## orthorhombic Mn14FeGa in Cmmm, No. 65
r²SCAN+DMFT at 600 K with a fixed double counting results
relative resistivity variation (assumed scattering rate 1/τ → 0.1/τ): 3 %
DMFT power factor in the paramagnetic state at 600 K: 0.1 μW/(cm K²)
electronic contribution to the thermal conductivity of the paramagnetic phase at 600 K (DMFT): 10.7 W/m·K

## Magnéli phase V8O15
r²SCAN+U results
max. atomic moment: 1.35 μB
μ_0M_s: 0.50 T
magnitude of the spin polarisation P at the Fermi energy: 100 %
energy of the lowest non-ferromagnetic order relative to the ferromagnetic state: 7 meV per magnetic atom

## orthorhombic Cs2Pd3S4 in Fmmm, No. 69
HSE06 results
magnetization M: 0.00 μB/atom

## corundum-type Lu2S3
HSE06 results
calculated band gap: 3.49 eV
experiment: band gap 3.18 eV (corundum)

## m-ZrO2
r²SCAN+rVV10 results
K_0: 170 GPa
experiment: bulk modulus 187 GPa (single crystal, average of single-crystal elastic constants from Brillouin scattering)

## cubic RaSiO3 in Pm-3m, No. 221
r2SCAN results
m*_DOS,e: 0.18 m_0
hole density-of-states effective mass: 5.77 m_0
minimum directional electron effective mass: 0.19 m_0
maximum directional electron effective mass: 0.19 m_0
energy separation between the CBM and the opposite-spin conduction band edge: 0.00 eV
minimum VB1–VB2 splitting over states near the VBM: 0.00 eV

## hexagonal Rb3TeSe2 in P-62m, No. 189
r²SCAN+rVV10 results
density: 3.65 g/cm³
decomposition energy (negative if stable): 35 meV/atom
cohesive energy: 2.79 eV/atom

## tetragonal HfCu2Al5 in I4/mmm, No. 139
r2SCAN results
calculated band gap: 0.00 eV

## tetragonal CaLa2Sb2 in I4/mmm, No. 139
r²SCAN+rVV10 results
density: 4.81 g/cm³
decomposition energy (negative if stable): 168 meV/atom
cohesive energy: 4.36 eV/atom
DOS at E_F: 0.75 per eV per atom

## monoclinic Sn4TeS3 in Pm, No. 6
optB88-vdW results
magnetization M: 0.00 μB/atom

## (11-20) rhombohedral GeSb2S4 surface in R3m, No. 160
r²SCAN+rVV10 results
surface formation energy: 0.38 J/m2

## rhombohedral In6WO12 in R-3, No. 148
r²SCANh, of the electrons alone, at long wavelengths results
birefringence magnitude: 0.056
refraction index: 2.126

## In3Te4 in C2/m
Eliashberg theory (on r²SCAN's linear response, with PBEsol's spin-orbit correction) results
Sommerfeld coefficient γ (r2SCAN, SOC-corrected where applicable): 5.43 mJ/(mol K²)
anisotropic Migdal–Eliashberg critical temperature T_c (r²SCAN, SOC-corrected where applicable): 0.9 K
λ_e-ph: 0.55
isotropic Eliashberg T_c: 0.8 K
clean-limit London penetration depth (r2SCAN, with any spin-orbit correction): 74 nm
intrinsic coherence length ξ_0 (r²SCAN, SOC-corrected where applicable): 857 nm
experiment: In3Te4 (R-3m): superconducting temperature 1.25 K

## monoclinic Sr3P2O2S6 in C2/m, No. 12
a calculation of effective masses (r²SCAN on HSE06's structure, without spin-orbit coupling) results
energy separation between the CBM and the opposite-spin conduction band edge: 0.00 eV
interband spacing to the next-higher band at the electron band edge: 1.20 eV
minimum VB1–VB2 splitting over states near the VBM: 0.77 eV
lowest hole effective mass in any crystal direction: 0.62 m_0
highest hole effective mass in any crystal direction: 9.98 m_0
energy separation between the VBM and the opposite-spin valence band edge: 0.00 eV

## (101) cementite-type Fe3B surface
r2SCAN results
work function φ: 4.28 eV

## (001) orthorhombic MgTi4N2 surface in Cmcm, No. 63
r2SCAN results
surface formation energy: 1.50 J/m2